Computed values

We ran revTPSS on K$_2$O$_2$ in Cmce, #64 and found that its a-axis length is 6.756 Å, its lattice parameter b is 7.030 Å and its c-axis length is 6.476 Å. As measured, it has a = 6.736, b = 7.001, c = 6.479 Å (diffraction, on the paper's own axes). We ran revPBE on cubic PrH$_2$ and found that its ΔH$_f$ is -0.54 eV atom⁻¹. Experimentally, it has a formation enthalpy of -200 kJ/mol (single crystal, 298 K).